Simulation summary

compound	symmetry	case	functional	atomic volume [Å³ per atom]	experiment
Ba2TiReO6	P63/mmc	-	r2SCAN	13.2	-
LaUN₂	R3̄m	-	r2SCAN	16.3	-
Rb₂MnF₄	I4̄2m	-	r2SCAN+U	27.0	-
PbU₂O₄Br₄	C2/m	-	r2SCAN+rVV10	25.1	-
TiTa₂B₆	P6/mmm	-	r2SCAN	8.9	-
CeCu₃Ir₄O₁₂	Im3̄	-	r2SCAN+U	10.6	-
Ag2TiBr6	P-31m	-	r2SCAN+rVV10	26.1	-
L12 Ni3Pt	Pm-3m	-	PBE	12.2	-
AgGaTe2	I-42d	-	PBE	31.6	volume 29.51 Å³/atom (diffraction)
Rb₂CuF₄	Cmce	-	PBE	18.4	-
BiSbBr₂	C2/m	-	vdW-DF-cx	33.1	-
Mg₅SeS₄	R3m	-	r2SCANh	18.1	-
chrysoberyl-type BeCr₂O₄	-	-	r2SCAN	9.0	-
RhAl₂	P4/mmm	-	r2SCAN	16.7	-
Sc3TaC4	Pm-3m	-	r2SCAN	12.0	-
NaV₂O₃	Cmc2₁	-	r2SCAN+U	10.4	-
LiMoF₄	I4₁md	-	r2SCAN	11.9	-
Ag₃Pd₃O₈	R3̄m	-	r2SCAN	12.8	-
CaVO₃	P4mm	-	r2SCAN+U+rVV10	11.2	-
CsLaCl₄	Cmc2₁	-	r2SCAN0	38.4	-
defect chalcopyrite CdGa₂Se₄	I4̄	-	r2SCAN+rVV10	25.5	volume 25.28 Å³/atom (diffraction)
Ca₃InP₃	Pnma	-	HSEsol	23.5	-
elpasolite Cs₂NaScBr₆	Fm3̄m	-	r2SCAN+rVV10	33.1	-
Ba3SnO	I4/mcm	-	r2SCAN	32.7	Ba3SnO (Pm-3m): volume 32.34 Å³/atom (diffraction)
CaZnF₄	P2/c	-	r2SCAN	12.5	CaZnF4 (I41/a): volume 13.00 Å³/atom (diffraction)
Rb₂CoS₃	C2/m	-	r2SCAN	29.5	-
ScW₂Re₂B₅	Cmcm	-	r2SCAN	10.4	-
FrCuF₃	Pbcn	-	r2SCAN	19.2	-
Na₂LuBiS₄	I4̄m2	-	r2SCAN+rVV10	21.9	-
NaIn3F6	Fm-3m	-	r2SCAN	16.1	-
Al₂SnAs₂Te	R3m	NSP calculation	r2SCAN	26.2	-
half-Heusler VRuSb	-	-	r2SCAN	18.1	-